When RbLi5Bi2 in P3m1 is calculated with PBEsol+D3(BJ) (remark: without LO-TO splitting), the highest-frequency Γ mode without LO–TO splitting is 454 1/cm.
We ran r²SCAN on In2N in I41/amd, tetragonal (remark: without LO-TO splitting) and found that its highest-frequency Γ mode without LO–TO splitting is 478 1/cm.
When Na2HgSiSe4 in I-42m is calculated with PET-OMat-S (machine-learned potential) (remark: without LO-TO splitting), the highest-frequency Γ mode without LO–TO splitting is 383 1/cm.
When VSn2S3Se3 in R3, rhombohedral is calculated with rev-vdW-DF2 (remark: without LO-TO splitting), the highest-frequency Γ mode without LO–TO splitting is 364 1/cm.
When HfZr5In3N3 in Cm, monoclinic is calculated with PET-OMat-S (machine-learned potential) (remark: without LO-TO splitting), the highest-frequency Γ mode without LO–TO splitting is 495 1/cm.
We ran PBEsol on Li4OI2 in I4/mmm (remark: without LO-TO splitting) and found that its highest-frequency Γ mode without LO–TO splitting is 568 1/cm.
We ran r²SCAN on BaLuO6I in P312, trigonal (remark: without LO-TO splitting) and found that its highest-frequency Γ mode without LO–TO splitting is 691 1/cm.
When LiTl2AlF6 in Fm-3m, cubic is calculated with SevenNet-l3i5 (machine-learned potential) (remark: without LO-TO splitting), the highest-frequency Γ mode without LO–TO splitting is 496 1/cm.
We ran LDA on hexagonal-diamond Ge in P63/mmc, hexagonal (+4.5% shear strain between [0001] and [11-20]) (remark: without LO-TO splitting) and found that its highest-frequency Γ mode without LO–TO splitting is 291 1/cm. Experimentally, unstrained Ge (4-layer polytype, P63/mmc) has a highest zone-centre phonon of 299 cm⁻¹ (powder, Raman).
When MgCd2Se3 in Cmc21, orthorhombic (+2% biaxial strain in the (001) plane) is calculated with WC (remark: without LO-TO splitting), the highest-frequency Γ mode without LO–TO splitting is 273 1/cm.
When AlGa3O4F4 in P3m1, trigonal is calculated with HSE06+D3(BJ) (remark: without LO-TO splitting), the highest-frequency Γ mode without LO–TO splitting is 732 1/cm.
We ran PET-OMat-S (machine-learned potential) on ScCuMnGe2 in I-4m2, tetragonal (remark: without LO-TO splitting) and found that its highest-frequency Γ mode without LO–TO splitting is 275 1/cm.